Task: estimate the PBEsol result for Li3B2C6 (space group Fmm2).
Answer: bulk modulus 166 GPa

Task: estimate the r2SCAN+rVV10 result for LaY3Rh3PtSbTe3 (space group R3m, no. 160).
Answer: bulk modulus 103 GPa

Q: What does r2SCAN give for KNbMo2Si6N12 (space group R32, no. 155)?
A: The bulk modulus is 112 GPa.

Task: estimate the r2SCAN+U+rVV10 result for La3CuO6 (space group P2/m).
Answer: bulk modulus 134 GPa

Q: What does r2SCAN+U give for copper magnesium vanadium oxide (CuMgV2O7) (space group P2/c, no. 13)?
A: The bulk modulus is 84 GPa.

Task: estimate the r2SCAN+rVV10 result for rhombohedral caesium lead fluoride.
Answer: bulk modulus 36 GPa

Task: estimate the r2SCAN+U result for copper magnesium oxide (CuMgO2) (space group Cmme, no. 67).
Answer: bulk modulus 165 GPa

Task: estimate the r2SCAN+rVV10 result for ordered AlSb0.8P0.2 (space group R3m, no. 160).
Answer: bulk modulus 61 GPa

Q: What does r2SCAN+rVV10 give for La2Ac4O6Te3 (space group Fmmm, no. 69)?
A: The bulk modulus is 70 GPa.

Task: estimate the PBEsol result for Mg3Al8Si3P14 (space group P1).
Answer: bulk modulus 82 GPa

Q: What does r2SCAN give for post-perovskite calcium metastannate?
A: The bulk modulus is 149 GPa.
As measured, CaSnO3 (Pnma) has a bulk modulus of 162.6 GPa (single crystal, single-crystal X-ray diffraction under pressure).

Q: What does PBEsol give for titanium niobium gallium hydride (Ti2NbGaH) (space group P4/mmm, no. 123)?
A: The bulk modulus is 150 GPa.